crystal	space group	case	functional	remark	result	lab value
molybdenum(IV) telluride (MoTe2)	-	sheet, in-plane strain: +4%, biaxial	PBEsol	-	valence band maximum below the vacuum level 5.1 eV	-
mercury gallium aluminum sulfide (Hg2GaAlS4)	I-4, no. 82	same cell size and shape as Au2GaAlS4	PBE	-	average nearest-neighbour interatomic distance 2.315 Å; average distance from the Hg site to its 4 nearest neighbors 2.631 Å	-
InAl4	R-3m	-	PBE+D3(BJ)	-	mean density of states in a window of roughly ±0.2 eV centred on E_F 0.436 states/eV per atom	-
zirconium titanium sulfide (ZrTiS4)	P3m1, no. 156	same cell size and shape as ZrSnS4	rev-vdW-DF2	-	average nearest-neighbour interatomic distance 2.530 Å; average distance from the Ti site to its 6 nearest neighbors 2.490 Å	-
nickel monosilicide (NiSi)	P213, no. 198	same cell size and shape as IrSi	LDA	-	mean density of states in a window of roughly ±0.2 eV centred on E_F 0.403 states/eV per atom	-
tantalum tungsten carbide (Ta5W2C7)	R-3m, no. 166	at p = 10 GPa	PET-OMAD-S (machine-learned potential)	-	average volume per atom 10 Å³/atom	-
CSi2	C2/m, no. 12	(100) in-plane biaxial strain of -2.4%	CHGNet 0.3.0 (machine-learned potential)	-	average volume per atom 13 Å³/atom	-
MnCoC2O6	R-3	-	optB88-vdW+U	-	magnetic moment per atom 0.2 μ_B/atom	-
LaTe	Pm-3m	-	PET-MAD-S 1.6 (machine-learned potential)	-	ΔH_f -1.6 eV atom⁻¹	LaTe (Fm-3m): formation enthalpy = -279.2 kJ/mol (298 K, Knudsen effusion mass spectrometry)
YAlO3	R32	+2.4% uniaxial strain along [1-100], other dimensions held	r²SCAN	without LO-TO splitting	ω_max(Γ) 696 cm-1	-
ZnPbSeTe	P3m1, no. 156	-	RPBE	-	harmonic average of the effective mass of holes over crystal directions 0.494 m_0	-
Sn3GeO8	Pmmm, no. 47	-	PBE	doubtful: it includes the strain energy of another functional's geometry	energy relative to the Immm ordering 19.42 meV/atom	-
barium tin oxide (BaSnO2)	P4mm, no. 99	-	LDA	-	softest optical mode frequency at q = 0 (negative if unstable) 126.4 cm-1	-
hafnium mononitride (HfN)	Fm-3m, no. 225	same cell size and shape as TiN	PBE	-	mean density of states in a window of roughly ±0.2 eV centred on E_F 0.248 states/eV per atom; Fermi-surface average of v_F 12.67 10⁵ m/s; G_Hill 254.9 GPa; polycrystalline Young's modulus (Hill) 663.3 GPa; single-crystal elastic constant C11 1250 GPa; single-crystal elastic constant C12 207.7 GPa	unstrained HfN (cubic, Fm-3m): shear modulus = 202 GPa; unstrained HfN (rock salt, Fm-3m): Young's modulus = 411 GPa
yttrium gallium aluminum nitride (YGa4AlN6)	Cm, no. 8	-	SevenNet-l3i5 (machine-learned potential)	-	bulk modulus B 154 GPa	-
zirconium platinum silicide (ZrPt3Si4)	Pm, no. 6	(001) in-plane biaxial strain of -1.5%	SevenNet-l3i5 (machine-learned potential)	-	E_strained − E_unstrained 3.342 meV/atom; mean in-plane stress (negative in compression) -2.212 GPa	-
Ti2NbVO8	Cmm2	-	PBE	-	ΔH_f -2.8 eV atom⁻¹	-
ZnCdAsBr	R3m, no. 160	-	LDA	doubtful: it includes the strain energy of another functional's geometry	ΔH_f -0.3 eV atom⁻¹	-
hafnium titanium tungsten nitride (HfTi2W3N6)	P3m1, no. 156	(0001) in-plane biaxial strain of +1%	PET-OMAD-S (machine-learned potential)	-	E_strained − E_unstrained 3.235 meV/atom; mean in-plane stress (negative in compression) 5.018 GPa	-
Lu6Co2Sn	Immm	-	PBE	-	average volume per atom 23 Å³/atom	-
rocksalt lithium fluoride	-	-1% [001] uniaxial strain	PBEsol+D3	-	E_strained − E_unstrained 0.420 meV/atom; uniaxial stress (+ tensile, − compressive) -1.693 GPa	-
PtHfS2Se2	P3m1, no. 156	+1% [1-100] uniaxial strain	PBE+D3(BJ)	doubtful: the gap is so narrow that the bands may be inverted	average electron effective mass 0.49 m_0	-
PtPd2Ni3Si3	Amm2	-1.6% biaxial strain in the (010) plane	PET-OMAD-S (machine-learned potential)	-	average volume per atom 12 Å³/atom	-
cadmium(II) sulfide (CdS)	F-43m, no. 216	same cell size and shape as CdSe	PBEsol	without LO-TO splitting	ω_max(Γ) 180 cm-1	CdS (F-43m): highest zone-centre phonon = 246 cm⁻¹ (film, 4.1 nm, 100 K, in situ resonant Raman)
vanadium chromium chloride (VCrCl6)	-	sheet, in-plane strain: +0.75%, biaxial	PBE	-	work function 5.8 eV	-
barium calcium magnesium phosphide (BaCaMg4P4)	P2/m, no. 10	-	PBE	doubtful: it includes the strain energy of another functional's geometry	ΔH_f -1.0 eV atom⁻¹	-
potassium lanthanum tin oxide (KLaSn2O6)	P4/mmm, no. 123	(110) in-plane biaxial strain of +2%	GW (G0W0@PBE)	-	calculated direct band gap 2.491 eV	-
HfZrVN3	Imm2	-	PBEsol	-	average volume per atom 11 Å³/atom	-
Lu3TaO7	Cmmm	-	PBE	-	average volume per atom 13 Å³/atom	-
molybdenum niobium oxide (MoNbO4)	Cmmm, no. 65	at p = 4 GPa	PBE	-	mean density of states in a window of roughly ±0.2 eV centred on E_F 0.605 states/eV per atom	-
B2AlSb3	C2221, no. 20	-	PET-OMAD-S+D3(BJ) (machine-learned potential)	-	average volume per atom 21 Å³/atom	-
yttrium molybdenum selenide (YMoSe3)	P3m1, no. 156	(0001) in-plane biaxial strain of +2.4%	r²SCAN	-	magnetic moment per atom 0.4 μ_B/atom	-